intermetallic LaNb2Al4 (space group I4/mmm); TPSS; density of states within about 0.2 eV of the Fermi level 0.827 states/eV per atom
intermetallic TiCoAg (space group I4mm); SCAN+rVV10; density of states within about 0.2 eV of the Fermi level 0.516 states/eV per atom; mean Fermi velocity 2.533 10⁵ m/s
intermetallic Cr2Mn (space group Cmcm), biaxially strained by +1.6% in the (010) plane; WC; density of states within about 0.2 eV of the Fermi level 1.257 states/eV per atom
La2Ni2Sn (space group Immm); HISS+SOC; density of states within about 0.2 eV of the Fermi level 0.234 states/eV per atom
hcp elemental lithium; DFT (PBEsol); density of states within about 0.2 eV of the Fermi level 0.491 states/eV per atom; mean Fermi velocity 7.623 10⁵ m/s; shear modulus (Hill average) 4.73 GPa; Young's modulus (Hill average) 12.72 GPa; elastic constant C11 21.19 GPa; elastic constant C12 15.50 GPa [measured: Li (Im-3m): shear modulus = 4 GPa (298 K, Hill average of elastic constants measured by nanoindentation), Young's modulus = 7.82 GPa (acoustic pulse-echo)]
intermetallic NbRu2 (space group P63/mmc), fixed MoRu2 cell; DFT (LDA); density of states within about 0.2 eV of the Fermi level 0.951 states/eV per atom
Pb4PBiO (space group I4mm); HLE17; density of states within about 0.2 eV of the Fermi level 0.118 states/eV per atom
intermetallic Al2Ru (space group Pmmm); BEEF-vdW; density of states within about 0.2 eV of the Fermi level 0.200 states/eV per atom
ZrVCSi (space group P-3m1); rSCAN; density of states within about 0.2 eV of the Fermi level 0.407 states/eV per atom
Nb (space group Im-3m), +2% biaxial strain in the (001) plane, other dimensions held; DFT (r2SCAN); density of states within about 0.2 eV of the Fermi level 1.544 states/eV per atom; mean Fermi velocity 5.477 10⁵ m/s; Drude plasma energy (mean over directions) 8.884 eV; Drude plasma energy (in the basal plane) 8.826 eV; Drude plasma energy (along c) 8.998 eV; resistivity times mean free path, ρλ (mean over directions) 4.114 10⁻¹⁶ Ω m² [measured: unstrained Nb (Im-3m): plasma energy = 7.21 eV (from infrared Drude fit, optical), plasma energy = 7.91 eV (from infrared Drude fit, optical), product of resistivity and mean free path = 3.72 10⁻¹⁶ Ω m² (the material constant of Mayadas et al.)]
Sc2Ni4BCSi2 (space group Amm2); hybrid DFT (HSE06); density of states within about 0.2 eV of the Fermi level 0.415 states/eV per atom
intermetallic VWRhPt (space group Pmmm); DFT (LDA); density of states within about 0.2 eV of the Fermi level 0.568 states/eV per atom; mean Fermi velocity 5.678 10⁵ m/s